| compound | space group | system | theory | remark | calculated electronic band gap [eV] | measured |
|---|---|---|---|---|---|---|
| CrO3 | Ama2 | +1.5% uniaxial strain along [001] | GW (G0W0@PBE) | doubtful: the step to a band edge, which was taken from another method's bands, may not hold here | 4.00 | unstrained CrO3 (Ama2): optical gap 2.0 eV |
| 2H-WSSe | - | +1% (0001) biaxial strain | PBE+D3(BJ) | - | 0.81 | WSSe (P3m1): optical gap 1.9 eV (film, 1 layer, 0 K, photoluminescence) |
| Ga2TeSe | R3m | - | PBEsol+D3(BJ) | - | 0.18 | GaTe0.5Se0.5 (alloy, monoclinic, C2/m): band gap 1.8 eV (nanostructure, photoluminescence) |
| CuSn2SbBr8 | P4mm | - | HSE06 | - | 1.55 | - |
| Ir2ClBr5 | Amm2 | - | HSE06 | - | 2.50 | - |
| lithium lanthanum tungsten oxide LiLaW2O8 | I-4 | - | HSE06@PBE | - | 5.91 | - |
| Ag3CuCl2Br2 | R-3m | at 1 gigapascals | GFN1-xTB (tight binding) | - | 1.22 | - |
| Hf3GeO8 | Cmmm | at 6 gigapascals | r²SCAN | - | 2.01 | - |
| HgCdSTe | P3m1 | - | PBE+D3(BJ) | - | 0.00 | - |
| LaZn2Pt3 intermetallic | Cmmm | - | PBE | - | 0.00 | - |
| cubic perovskite CaSnO3 | Pm-3m | - | optB88-vdW | - | 0.95 | CaSnO3 (perovskite, Pnma): optical gap 4.44 eV |
| C15 TaV2 | Fd-3m | - | vdW-DF2 | - | 0.00 | band gap 0 eV (C-15, a metal, no gap) |
| NaAgGeS3 | P21 | - | HSE06@PBE | - | 2.60 | - |
| indium bromide InBr | Cmcm | - | HSE06@PBE | - | 1.49 | band gap 2.13 eV (an indirect exciton gap, at 2 K, by wavelength-modulated absorption, on a single crystal) |
| Sn2SSe | Pmn21 | - | HSE06@PBE | - | 0.98 | - |
| PtAu3 intermetallic | Pm-3m | at the lattice parameters of Ru3Pt | PBE | - | 0.00 | - |